DFT results

Na (Im-3m) by r2SCAN meta-GGA -> cell volume per atom 38 Å³/atom [lab value: volume = 39.49 Å³/atom (293 K, diffraction)]
TiCoBi (F$\bar{4}$3m, No. 216) by DFT-LDA -> cell volume per atom 17 Å³/atom
KTaO3 (Pm-3m) by PBE0@PBE -> calculated direct gap E$_g$,dir 5.200 eV [lab value: smallest direct gap = 4.35 eV (single crystal, spectroscopic ellipsometry)]
c-BN, -4.5% biaxial strain parallel to (001) by GW (G0W0@PBE) -> calculated band gap E$_g$ 5.5 eV [lab value: unstrained BN (zinc blende, F-43m): band gap = 6.1 eV (indirect)]
rock-salt CaS by GGA-PBE -> cell volume per atom 23 Å³/atom [lab value: volume = 23.03 Å³/atom (diffraction)]
Al$_3$As$_2$Sb (I$\bar{4}$m2, No. 119) by DFT-LDA -> incompressibility 68 GPa
TaTiW2 (P4/mmm) by MACE-MPA-0 (machine-learned potential) -> Voigt–Reuss–Hill shear modulus 63.06 GPa, isotropic Young's modulus in the Voigt–Reuss–Hill (VRH) scheme 171.5 GPa, C$_{11}$ 286.1 GPa, C$_{12}$ 178.8 GPa, C$_{13}$ 151.9 GPa, C$_{33}$ 300.5 GPa
YPS4 (I-4), on the lattice of InPS4 by r2SCAN meta-GGA -> lowest q = 0 optical phonon frequency ν$_{opt}$ (minus sign if imaginary) 47.72 1/cm